Computed values

| Formula | Space group | Case | Functional | Remark | Result | experimental value |
|---|---|---|---|---|---|---|
| ZrPdSi | Pnma | - | WC | doubtful: it includes the strain energy of another functional's geometry | formation energy from the elements -1.1 eV atom⁻¹ | - |
| orthorhombic PbZrO3 | - | under biaxial strain of +2% in the (001) plane | r2SCAN | - | hole effective mass m_h* harmonically averaged over directions 0.721 m_e; E_strained − E_unstrained 7.779 meV/atom; average in-plane stress (σ_xx + σ_yy)/2 (tensile > 0) 4.034 GPa | - |
| HfGe2SiO8 | Cmmm, No. 65 | - | MACE-MPA-0 (machine-learned potential) | - | bulk modulus 223 GPa | - |
| AgCN | R3m | - | rev-vdW-DF2 | - | calculated direct band gap 3.456 eV | - |
| PdCo3Ni4Ge4 | P3m1 | - | MACE-MPA-0 (machine-learned potential) | - | lowest optical phonon frequency at Γ (imaginary shown as negative) 26.04 1/cm | - |
| Ba2Mn3O5 | Immm, No. 71 | - | r2SCAN | - | magnetic moment per atom 1.4 Bohr magnetons per atom | - |
| Fe5Ir | Amm2, No. 38 | - | r2SCAN | doubtful | magnetic moment per atom 2.2 Bohr magnetons per atom | - |
| LiCoSi2O6 | R3, No. 146 | - | r2SCAN | doubtful | hole effective mass m_h* harmonically averaged over directions 4.920 m_e | - |
| ScAlCl6 | - | 2D sheet, biaxial in-plane strain ε = +0.75% | r2SCAN | - | ionization potential 8.5 eV | - |
| BeHg3SeTe3 | Amm2 | - | r2SCAN | without LO-TO splitting | top zone-centre optical mode 429 1/cm | - |
| NbW2MoS8 | Pmm2, No. 25 | - | r2SCAN | doubtful: it includes the strain energy of another functional's geometry | formation energy from the elements -1.0 eV atom⁻¹ | - |
| vacancy-ordered double perovskite K2SnCl6 | Fm-3m, No. 225 | under biaxial strain of +1% in the (001) plane | PBEsol | - | volume 27 Å3/atom | unstrained K2SnCl6 (Fm-3m): volume 27.45 Å³/atom (diffraction) |